ZrWC in P3m1, -2.25% biaxial strain in the (11-20) plane, other dimensions held by DFT (PBEsol) => density of states within about 0.2 eV of the Fermi energy 0.586 states/eV per atom, mean Fermi speed 2.286 10⁵ m/s
Cs₅RbBr₆ in P2/m, -2.4% [100] uniaxial strain by DFT (PBE) => longest Br–X distance (X = first-shell neighbor) 4.423 Å, mean strain normal to the load axis 0.737 %
ordered Hf₀.₅Zr₀.₅WMo in Imm2 by TPSS (remark: doubtful: it includes the strain energy of another functional's geometry) => formation energy per atom -0.13 eV/atom
YScInN3 in P3m1 by DFT (PBEsol) (remark: without LO-TO splitting) => maximum zone-center phonon frequency (no LO-TO splitting) 587 cm-1
VNbCN in P4/mmm by DFT (PBEsol) => density of states within about 0.2 eV of the Fermi energy 0.554 states/eV per atom, mean Fermi speed 5.273 10⁵ m/s
ordered Ge₀.₂₅Si₀.₇₅O₂ in C2/m, P = 6 GPa by GW (G0W0@PBE) => calculated lowest direct bandgap 6.937 eV
SnPtS₄ in C2/m by PBE+D3(BJ) => mean atomic volume 20.4 A^3/atom
wurtzite CdSe in P63mc, +3% uniaxial strain along [0001] by LAK => mean atomic volume 30.9 A^3/atom; vs experiment: unstrained CdSe (P63mc): volume 28.05 Å³/atom (diffraction)
SrRh₂P₂ in I4/mmm by DFT (PBEsol) => mean atomic volume 17.9 A^3/atom
Pb2ZnS2Se in Cm by DFT (PBE) (remark: doubtful: the cell's symmetry or starting geometry may have kept it from a lower structure) => mean atomic volume 25.0 A^3/atom
Na₃AsS₃ in R3c by DFT (PBE) => calculated electronic band gap 2.18 eV
AlBAs₂ in R3m by DFT-LDA (remark: without LO-TO splitting) => maximum zone-center phonon frequency (no LO-TO splitting) 644 cm-1
Mo₃S₅Te, 2D sheet by DFT (PBE) => nearest-neighbor distance averaged over all atoms 2.369 Å, vertical height h between the lowest and highest atoms 3.228 Å, lattice parameter a 5.729 Å, average of the 5 shortest interatomic distances from the Mo site 2.441 Å
In₃Se₂S in Cm by PBEsol+D3(BJ) => calculated electronic band gap 0.35 eV
ordered Ge₀.₅Si₀.₅O₂ in P2₁, +0.5% [100] uniaxial strain by WC => calculated lowest direct bandgap 4.544 eV
ordered InSb₀.₂₅As₀.₇₅ in P3m1, (0001)-plane biaxial strain: +0.8% by DFT (PBEsol) => mean atomic volume 30.1 A^3/atom
InPS₄ in I4̄, ε_biax = +1.5% in the (100) plane, all other strains zero by HSE06@PBE => calculated lowest direct bandgap 3.527 eV; vs experiment: unstrained InPS4 (I-4): band gap 3.44 eV
Sb2SeTe2 in C2/m by HSE03 => calculated lowest direct bandgap 0.199 eV; vs experiment: Sb2SeTe2 (R-3m): band gap 0.34 eV (296 K, optical transmission)
Pb₃ZrTi₂O₉ in P4mm, ε_biax = +3% in the (001) plane, all other strains zero by DFT (PBEsol) => direction-averaged hole mass m_h (harmonic mean) 0.585 m₀, energy relative to the unstrained structure 21.41 meV atom⁻¹, mean in-plane normal stress in the tension-positive convention 8.476 GPa
SnZrTi₂O₈ in P4̄m2 by DFT (PBEsol) => calculated lowest direct bandgap 2.538 eV
HfGeSi in F222 by PET-OMat-S (machine-learned potential) (remark: without LO-TO splitting) => maximum zone-center phonon frequency (no LO-TO splitting) 317 cm-1
GeHfO₄ in P6₃mc by DFT-LDA => calculated electronic band gap 4.49 eV
LuVS₄ in I4₁/amd, -3% [110] uniaxial strain by DFT (PBEsol) => mean atomic volume 22.3 A^3/atom
PbSnHf₂O₆ in P4/mmm by DFT (PBEsol) => calculated electronic band gap 1.98 eV